crystal	space group	case	method	volume per atom [Å³/atom]	measured
Rb2KCu3P2	R-3m	-	vdW-DF3-opt2	24.4	-
Cu6SbSn	P-6m2	-	GAM	14.9	-
RbCdCO3F	P-6m2	-	r²SCAN+D4	14.5	RbCdCO3F (P-6c2): volume = 15.23 Å³/atom (293 K, diffraction)
RhPt8	I4/mmm	-0.75% [001] uniaxial strain	GFN1-xTB (tight binding)	17.1	-